La6CN2 (space group P-1) by DFT (PBEsol) → volume 26 Å³/atom
ordered RbCl0.8I0.2 (space group C2/m) by vdW-DF2 → volume 40 Å³/atom
potassium hexafluoroarsenate(V) (space group C2/m) by r2SCAN+D4 → volume 15 Å³/atom; vs measured: KAsF6 (R-3): volume 14.17 Å³/atom (291 K, diffraction)
Ta-Pd compound TaPd2 (space group Fmmm) by r2SCAN meta-GGA → volume 16 Å³/atom; vs measured: TaPd2 (Immm): volume 15.36 Å³/atom (diffraction)